We ran r2SCAN on Rh4Sr3Sb4 in Immm and found that its shear modulus is 27.1 GPa, its elastic modulus is 73.0 GPa, its lateral contraction ratio ν is 0.34, its calculated density is 7.20 g/cc, its B is 72.7 GPa and its elastic anisotropy (universal index) is 0.66.

We ran r2SCAN on monoclinic IrBaO3 in C2/m and found that its imaginary part of the interband dielectric function at 0.5 eV is 12, its imaginary part of the interband dielectric function at 0.75 eV is 16, its imaginary part of the interband dielectric function at 1 eV is 11, its imaginary part of the interband dielectric function at 1.25 eV is 7.8, its imaginary part of the interband dielectric function at 1.5 eV is 3.4 and its imaginary part of the interband dielectric function at 2 eV is 0.96.

When WTeS in F-43m is calculated with r2SCAN, the formation energy is -0.4 eV atom⁻¹.

We ran r2SCAN on Mg2Ni3Al in R-3m and found that its imaginary part of the interband dielectric function at 0.5 eV is 57, its imaginary part of the interband dielectric function at 0.75 eV is 81, its imaginary part of the interband dielectric function at 1 eV is 62, its imaginary part of the interband dielectric function at 1.25 eV is 39, its imaginary part of the interband dielectric function at 1.5 eV is 24 and its imaginary part of the interband dielectric function at 2 eV is 16.

We ran r2SCAN on AgPt4La2Si3 in P-4m2 and found that its free-carrier plasma energy without interband screening is 4.28 eV, its minimum principal-axis bare plasma energy ħω_p,min is 2.92 eV, its energy of the lowest plasmon mode is 14.79 eV, its plasmonic figure of merit −ε′/ε″ at 633 nm is 0.05, its percentage of solar radiation absorbed by an opaque slab is 44 % and its fraction of daylight transmitted by a 10-nm-thick film is 34 %.

When RhRb3F7 in Cm is calculated with r2SCAN, the valence band effective density of states Nv at room temperature is 6e+20 cm⁻³, the valence-band separation Ev1 − Ev2 within the VBM spin channel is 0.00 eV and the absolute VBM↑–VBM↓ separation is 0.29 eV.

We ran r2SCAN on Sn12Pd4Ba in Im-3 and found that its minimum palladium–tin bond distance d_min is 2.69 Å and its minimum barium–tin bond distance d_min is 3.64 Å.

When Al20Ti2Y in Fd-3m is calculated with r2SCAN, the ε1 at 633 nm is -17 and the ε2 at 633 nm is 30.

When ZrNi5P in P4/mmm is calculated with r2SCAN, the volume-normalized absorption cross section of a small nanosphere in water (400–700 nm) is 12 μm²/μm³ and the volume-normalized absorption cross section of a small nanosphere in water (700–1350 nm) is 3.3 μm²/μm³.

When Mn5LaP3 in Cmcm is calculated with r2SCAN, the worst-axis ρ0λ is 66.9 ×10⁻¹⁶ Ω m².

We ran r2SCAN on Ag2RuLa8C in P-1 and found that its elastic constant C45 is 2.8 GPa, its elastic constant C46 is 1.1 GPa and its elastic constant C56 is 0.8 GPa.

We ran r2SCAN on Ga4Pt3Ca in P4/mmm and found that its shear modulus is 19.4 GPa, its elastic modulus is 55.3 GPa, its lateral contraction ratio ν is 0.42, its calculated density is 10.2 g/cc, its B is 114 GPa and its elastic anisotropy (universal index) is 0.29.

We ran r2SCAN shifted to the HSE06 gap on Y(HSO4)3·H2O in P-1 and found that its static refractive index n(0) is 1.57, its electronic part of the relative permittivity (εel) is 2.46, its refractive index at 589 nm is 1.58, its static electronic birefringence is 0.041, its birefringence value (Δn) at λ = 589 nm is 0.042 and its Abbe no. is 80.

When SrPt2Al2 in P4/nmm is calculated with r2SCAN, the width of the energy range where the principal components of Re ε differ in sign is 0.00 eV and the mean interband ε″ (800–2500 nm) is 42.

We ran r2SCAN on Zr4PtAu in P4/mcc and found that its free-carrier plasma energy without interband screening is 2.48 eV, its minimum principal-axis bare plasma energy ħω_p,min is 2.20 eV, its energy of the lowest plasmon mode is 14.80 eV, its plasmonic figure of merit −ε′/ε″ at 633 nm is 0.36, its percentage of solar radiation absorbed by an opaque slab is 36 % and its fraction of daylight transmitted by a 10-nm-thick film is 25 %.

When AlGa2Zr in P4/mmm is calculated with r2SCAN, the per-atom electron population of the occupied Al(3p) states is 1.9 and the EF-referenced center of mass of the occupied Al 3p partial DOS is -4.43 eV.

We ran r2SCAN on In5Rh6Hf in Cmmm and found that its N(EF) is 0.30 per eV per atom.

We ran r2SCAN+rVV10 on C10H8Cl2N2O3S2Sb2 in P-1 and found that its mean Bader charge on chlorine atoms is -0.68 e.

When zinc-blende InAs is calculated with r2SCAN+rVV10, the electron band mass is 0.02 m₀. Experimentally, it has an electron mass of 0.026 m_e.

When CoY6Te5 in C2/m is calculated with r2SCAN+rVV10, the minimum yttrium–cobalt bond distance d_min is 2.63 Å and the minimum yttrium–tellurium bond distance d_min is 3.09 Å.

We ran r2SCAN on Pd7YGe2 in I4/mmm and found that its N(EF) is 0.27 per eV per atom.

When CuMn2O4 in Imma is calculated with r2SCAN+U shifted to the HSE06 gap, the computed absorption onset relative to the band gap is 0.50 eV, the direct-transition absorption onset at α = 10 × 10⁴ cm⁻¹ is 2.56 eV, the α_direct at λ = 589 nm is 3.6 per μm and the photovoltaic efficiency limit of a 0.5 μm film from direct optical transitions is 15.7 %.

When CrBa4As4 in P4_2/nmc is calculated with r2SCAN+rVV10, the ab-plane effective electron mass is 1.1 m₀ and the electron effective mass along c is 3.0 m₀.

We ran r2SCAN on Sn6Mg6La in Immm and found that its reflectivity (450 nm) is 63 %, its reflectivity (550 nm) is 63 %, its reflectivity (633 nm) is 64 % and its reflectivity (650 nm) is 64 %.

We ran r2SCAN on ordered In0.4Ga0.6 in Fdd2 and found that its imaginary part of the interband dielectric function at 3 eV is 8.6 and its imaginary part of the interband dielectric function at 5 eV is 1.7.

We ran r2SCAN on GaRh2BaP in I4mm and found that its mean interband ε″ (800–2500 nm) is 21.

When La2MnNbN5 in Cmc21 is calculated with r2SCAN, the computed band gap is 0.0 eV.

We ran r2SCAN on RhAlCa2O5 in Cmc2_1 and found that its minimum aluminum–oxygen bond distance d_min is 1.76 Å, its minimum rhodium–oxygen bond distance d_min is 2.03 Å and its minimum calcium–oxygen bond distance d_min is 2.25 Å.

When Ru2Sr3Ge7 in Cmmm is calculated with r2SCAN, the volume-normalized absorption cross section of a small nanosphere in water (400–700 nm) is 19 μm²/μm³ and the volume-normalized absorption cross section of a small nanosphere in water (700–1350 nm) is 6.4 μm²/μm³.

We ran r2SCAN on Mg7Ag in I4/mmm and found that its reflectivity (450 nm) is 90 %, its reflectivity (550 nm) is 90 %, its reflectivity (633 nm) is 90 % and its reflectivity (650 nm) is 90 %.

When Fe13Si3 in Amm2 is calculated with r2SCAN, the elastic constant C11 is 212 GPa, the elastic constant C12 is 154 GPa, the elastic constant C13 is 144 GPa, the elastic constant C22 is 301 GPa, the elastic constant C23 is 86.7 GPa and the elastic constant C33 is 295 GPa.

We ran r2SCAN+rVV10 shifted to the HSE06 gap on CuLaCa2Se4 in Cmcm and found that its static refractive index n(0) is 2.56, its electronic part of the relative permittivity (εel) is 6.57, its refractive index at 589 nm is 2.80, its static electronic birefringence is 0.115, its birefringence value (Δn) at λ = 589 nm is 0.153 and its direct-transition absorption onset at α = 1 × 10⁴ cm⁻¹ is 2.47 eV.